[r²SCAN+rVV10] tetragonal Sn4Se4Br (space group I4/m): G = 15 GPa, Young's modulus = 38 GPa
[DFT (LDA)] Li4Pd3 (space group I4/mmm): G = 31 GPa, Young's modulus = 80 GPa
[DFT (r2SCAN)] KPrTe4 (space group P4/nbm): G = 17 GPa, Young's modulus = 41 GPa
[DFT (r2SCAN)] GaGeO3 (space group Cc): G = 43 GPa, Young's modulus = 108 GPa
[DFT (r2SCAN)] SrCaCd4 (space group P6/mmm): G = 18 GPa, Young's modulus = 45 GPa
[r²SCAN+U] triclinic Cu2Zn3P4O16 (space group P1): G = 31 GPa, Young's modulus = 79 GPa
[DFT (r2SCAN)] Sc3Pd7Si4 (space group C2/m): G = 59 GPa, Young's modulus = 157 GPa
[DFT (r2SCAN)] triclinic Ni7PtGe8 (nickel platinum germanide) (space group P-1): G = 71 GPa, Young's modulus = 183 GPa
[DFT (r2SCAN)] orthorhombic MgSiO3 (space group Pbca): G = 79 GPa, Young's modulus = 191 GPa; vs lab value: shear modulus = 79.3 GPa (orthopyroxene, 298 K); MgSiO3 (phase not stated): Young's modulus = 90 GPa (ceramic)
[DFT (r2SCAN)] B2 CoTi (space group Pm-3m): G = 90 GPa, Young's modulus = 227 GPa; vs lab value: shear modulus = 54 GPa, Young's modulus = 143 GPa
[DFT (r2SCAN)] tetragonal Sc5CN4 (space group I4/m): G = 139 GPa, Young's modulus = 338 GPa
[DFT (r2SCAN)] tetragonal MgSb2 (magnesium antimonide) (space group I4122): G = 15 GPa, Young's modulus = 38 GPa